DFT results

Q: What does rev-vdW-DF2 give for a (10-11) film of W3Te4 (about 14 Å thick)?
A: The work function is 4.8 eV.

Q: What does AM05 give for the (001) surface of CaNiIn2 (Cmcm) (7.5 Å film)?
A: The work function is 3.6 eV.

Task: estimate the optB88-vdW result for intermetallic SrAg<sub>3</sub>Ga(100) (I4mm) (film 7.0 angstroms in thickness).
Answer: work function 3.9 eV

Measurements on GeS (Pnma) find a work function of 5.32 eV (photoemission).
Q: What does DFT-HSE06 give for a sheet of GeS (P3m1) (5 layers) (remark: doubtful)?
A: The work function is 6.4 eV.

Task: estimate the DFT-PBEsol result for a (110) film of Cs2TlMnCl6 (about 8 Å thick (on the ordered crystal's own axes), with Br for the outermost Cl).
Answer: work function 5.3 eV

Task: estimate the DFT-PBEsol result for the (100) surface plane of yttrium platinum phosphide YPt<sub>3</sub>P (I4mm) (film 4.0 angstroms in thickness).
Answer: work function 4.0 eV

Task: estimate the vdW-DF-cx result for intermetallic TaW<sub>2</sub>Mo<sub>2</sub>(0001) (R-3m) (film 9.1 angstroms in thickness).
Answer: work function 3.8 eV

Q: What does DFT-HSE06 give for a (110) film of CaNbRh2 (about 9 Å thick (on the ordered crystal's own axes))?
A: The work function is 3.7 eV.

Task: estimate the DFT-r2SCAN result for Sb substituting for Ti in a sheet of HfZrTi2S8 (1 in 6).
Answer: work function 6.1 eV

Q: What does DFT-r2SCAN give for intermetallic SrCaAu<sub>2</sub>Ga<sub>2</sub>(11-20) (P-3m1) (film 4.6 angstroms in thickness)?
A: The work function is 3.3 eV.

Q: What does DFT-r2SCAN give for an isolated sheet of hafnium titanium vanadium selenide Hf<sub>2</sub>Ti<sub>2</sub>VSe<sub>10</sub>?
A: The work function is 5.6 eV.

Task: estimate the HSE12s result for intermetallic MgNiSn<sub>2</sub>(100) (Cmmm) (film 6.9 angstroms in thickness).
Answer: work function 4.3 eV

Q: What does DFT-PBEsol give for the (10-10) surface plane of strontium copper silicide SrCu<sub>3</sub>Si<sub>2</sub> (P6<sub>3</sub>/mmc) (film 3.5 angstroms in thickness) (remark: doubtful)?
A: The work function is 3.6 eV.

Task: estimate the DFT-HSE06 result for the (110) surface plane of titanium niobium arsenide TiNb<sub>2</sub>As (I-4) (film 14.4 angstroms in thickness).
Answer: work function 3.4 eV

Q: What does DFT-r2SCAN give for the (110) surface of Mg2AuAg (Fm-3m) (11.5 Å film)?
A: The work function is 4.1 eV.

Q: What does rev-vdW-DF2 give for the (001) surface plane of iron arsenide FeAs<sub>4</sub> (C2/m) (film 13.9 angstroms in thickness)?
A: The work function is 4.9 eV.

Task: estimate the BEEF-vdW result for a film with its surfaces parallel to the (110) planes of intermetallic Ag<sub>3</sub>CuAl<sub>2</sub> (ca. 9 Å thick, in the ordered crystal's own setting).
Answer: work function 4.6 eV

Q: What does DFT-PBEsol give for Ce<sub>2</sub>O<sub>2</sub>S(11-20) (P-3m1) (film 3.9 angstroms in thickness)?
A: The work function is 2.2 eV.

Q: What does DFT-r2SCAN give for a film with its surfaces parallel to the (10-10) planes of intermetallic Sr<sub>6</sub>Pt<sub>2</sub>Pd (about 13 Å thick, orientation given in the ordered crystal's axes, with gold in place of the outermost platinum)?
A: The work function is 2.7 eV.

Task: estimate the DFT-PBEsol result for the (010) surface plane of hafnium platinum germanide Hf<sub>2</sub>PtGe<sub>2</sub> (C2/m) (film 8.1 angstroms in thickness).
Answer: work function 4.5 eV

Task: estimate the DFT-PBEsol result for intermetallic BaIrRh<sub>2</sub>In<sub>4</sub>(10-10) (R-3m) (film 5.2 angstroms in thickness).
Answer: work function 3.6 eV

Task: estimate the DFT-PBEsol result for intermetallic In<sub>8</sub>Sn(110) (I4/mmm) (film 6.8 angstroms in thickness).
Answer: work function 4.2 eV

Task: estimate the DFT-PBEsol result for intermetallic Ca<sub>5</sub>ZnIn<sub>4</sub>(110) (P4/mmm) (film 10.7 angstroms in thickness) (remark: doubtful: the cells may differ in a second way, such as a distortion that only some of them made, so their differences needn't come from the stated change).
Answer: work function 3.2 eV

Task: estimate the DFT-HSE06 result for intermetallic Ti<sub>2</sub>FeAl<sub>3</sub>(10-10) (P6<sub>3</sub>/mmc) (film 4.4 angstroms in thickness) (remark: doubtful).
Answer: work function 3.9 eV